Calculated properties

- RuIn$_3$ [P4$_2$/mnm], under uniaxial strain of +1.5% in the [001] direction: PET-OMAD-S (machine-learned potential) volume 22.1 Å³ per atom
- Al4TeSe2S [P3m1], +0.75% biaxial strain in the (0001) plane: LDA volume 24.9 Å³ per atom
- Ti6CN5 [P2/m]: GGA-PBEsol volume 9.4 Å³ per atom
- hexagonal Ni2In [P63/mmc]: LDA volume 13.1 Å³ per atom [measured: volume 13.56 Å³/atom (diffraction)]